[PET-OMat-S (machine-learned potential)] RbZr2PCl6 (space group P4/mmm, no. 123): E_f = -1.24 eV/atom
[PBE+D3(BJ)] ordered NbS0.25Se1.75 (space group P3m1, no. 156), under biaxial strain of -1% in the (0001) plane: cell parameter a = 3.369 Å, lattice parameter c = 24.44 Å, crystallographic density D_x = 6.612 g/cm³, mean nearest-neighbour distance = 2.562 Å, smallest first-neighbour distance of niobium = 2.461 Å, longest Nb–neighbour distance in the first coordination sphere = 2.593 Å
[PBEsol] 3C-AlN, under biaxial strain of +2.25% in the (111) plane: strain energy = 15.37 meV per atom, mean in-plane stress σ_∥ (positive = tensile) = 10.19 GPa
[HSE06] C, 2D sheet, under an in-plane biaxial strain of +1.2% (remark: doubtful): E_vac − E_F = 4.40 eV
[LDA] PbSe (space group F-43m): atomic volume = 38.1 Å³ per atom [experimental value: PbSe (Fm-3m): volume 28.71 Å³/atom (diffraction)]
[r2SCAN] Si (space group Ia-3): energy relative to the diamond cubic phase = 186.5 meV per atom
[HSE06@PBE] ordered Sn1.5Ge0.5SiN4 (space group Imm2, no. 44): calculated electronic band gap = 2.05 eV
[PBE] wurtzite AlSb, under biaxial strain of -2.4% in the (0001) plane: cell parameter a = 4.289 Å, lattice parameter c = 7.314 Å, crystallographic density D_x = 4.239 g/cm³, mean nearest-neighbour distance = 2.656 Å, smallest first-neighbour distance of antimony = 2.656 Å, longest Sb–neighbour distance in the first coordination sphere = 2.697 Å [experimental value: unstrained AlSb (F-43m): density 4218 kg/m³ (298 K)]
[rSCAN] delta-WN (space group P-6m2, no. 187): density of states N(E) averaged over approximately E_F ± 0.2 eV = 0.506 states/eV per atom, ⟨v_F⟩ = 7.147 10⁵ m/s
[PET-OMat-S (machine-learned potential)] LiMnAs (space group P4/nmm, no. 129): atomic volume = 15.7 Å³ per atom [experimental value: volume 18.72 Å³/atom (diffraction)]
[PBEsol] fcc Cu: density of states N(E) averaged over approximately E_F ± 0.2 eV = 0.298 states/eV per atom, ⟨v_F⟩ = 10.94 10⁵ m/s, Hill shear modulus = 58.54 GPa, E_Hill = 157.1 GPa, elastic constant C11 = 205.6 GPa, elastic constant C12 = 146.0 GPa [experimental value: shear modulus 48 GPa (polycrystal, 293 K), Young's modulus 129.8 GPa (298 K, OFHC grade), C11 168.7 GPa (fcc, 300 K, resonant ultrasound spectroscopy), C12 121.6 GPa (fcc, 300 K, resonant ultrasound spectroscopy)]
[LAK] PdCd3 (space group Pm-3m): atomic volume = 20.4 Å³ per atom
[WC] ordered In0.875Al0.125As (space group Pmm2, no. 25): calculated electronic band gap = 0.00 eV
[PW91] Fe3Al (space group Fm-3m): density of states N(E) averaged over approximately E_F ± 0.2 eV = 0.896 states/eV per atom, ⟨v_F⟩ = 2.434 10⁵ m/s, DOS spin polarization near E_F = -45.38 %, maximum local spin moment = 2.335 Bohr magnetons [experimental value: ordered moment 1.46 μB (D03, for Fe, Fe1 site)]
[LDA] ordered Ge0.375Si0.625 (space group Cm, no. 8), under 8 GPa pressure: cell parameter a = 14.05 Å, unit-cell parameter b = 3.762 Å, lattice parameter c = 6.511 Å, crystallographic density D_x = 3.901 g/cm³, mean nearest-neighbour distance = 2.301 Å
[rev-vdW-DF2] WTiMo2Te8 (space group Pmm2, no. 25), uniaxial strain ε = +0.75% along [100]: density of states N(E) averaged over approximately E_F ± 0.4 eV = 0.440 states/eV per atom, strain energy = 0.400 meV per atom, σ (uniaxial, tension positive) = 0.750 GPa
[PBE] B3 AlP: atomic volume = 20.9 Å³ per atom
[LDA] ordered NbWS0.5Se3.5 (space group P3m1, no. 156), under 8 GPa pressure: atomic volume = 17.9 Å³ per atom
[PET-OMAD-S (machine-learned potential)] ordered Mg0.25Cd0.25Zn0.5O (space group P3m1, no. 156), under biaxial strain of -0.5% in the (0001) plane: atomic volume = 12.8 Å³ per atom
[r2SCAN] Ag2SnBr4Cl2 (space group I4/mmm): calculated electronic band gap = 1.59 eV
[r2SCAN] ordered Hf0.25Ti0.75O2 (space group Pmmm, no. 47) (remark: doubtful): conduction-band effective mass = 1.00 m_0
[PET-MAD-S 1.6 (machine-learned potential)] SrZrN2 (space group R-3m, no. 166), under biaxial strain of -1.6% in the (0001) plane: strain energy = 8.944 meV per atom, mean in-plane stress σ_∥ (positive = tensile) = -6.295 GPa
[r2SCAN] ZrNbH4 (space group R-3m, no. 166): density of states N(E) averaged over approximately E_F ± 0.2 eV = 0.336 states/eV per atom
[PBEsol] ferroelectric NaNO2, strained +3% in shear between [001] and [100] (remark: without LO-TO splitting): highest-frequency Γ mode without LO–TO splitting = 1343 1/cm [experimental value: unstrained NaNO2 (ferroelectric, Imm2): highest zone-centre phonon 1320 cm⁻¹ (298 K, nu1 internal mode, A1; only TO frequencies listed)]
[HSE06] ilmenite-type MgSnO3: calculated electronic band gap = 4.67 eV [experimental value: MgSnO3 (phase not stated): optical gap 3.38 eV (film, direct allowed, spray-deposited from 1:1 Mg:Sn solution, annealed at 500 C, Tauc plot)]
[r²SCAN+rVV10] VOCl, 2D sheet, under an in-plane biaxial strain of +1%: conduction band minimum below the vacuum level = 5.58 eV
[PBE+D4] ordered AlAs0.5Sb0.5 (space group P-4m2, no. 115): frequency of the lowest Γ-point optical mode (negative values denote imaginary frequencies) = 75.46 1/cm
[PBE] CaPb2Sb2 (space group I4/mmm, no. 139), under 4 GPa pressure: calculated electronic band gap = 0.00 eV
[PBE] PbCl2, 2D sheet, under an in-plane biaxial strain of +1.5% (remark: without LO-TO splitting): highest-frequency Γ mode without LO–TO splitting = 169 1/cm
[PBEsol] Heusler MnRu2Si (space group Fm-3m), +3% biaxial strain in the (001) plane, other dimensions held: net spin moment = 0.75 Bohr magnetons per atom
[PBE] ordered PtGe0.5Si0.5 (space group P4/mmm, no. 123): cell parameter a = 3.002 Å, crystallographic density D_x = 12.86 g/cm³, mean nearest-neighbour distance = 2.666 Å, smallest first-neighbour distance of platinum = 2.564 Å, longest Pt–neighbour distance in the first coordination sphere = 3.002 Å
[rVV10] InBNP (space group P-6m2, no. 187): atomic volume = 18.2 Å³ per atom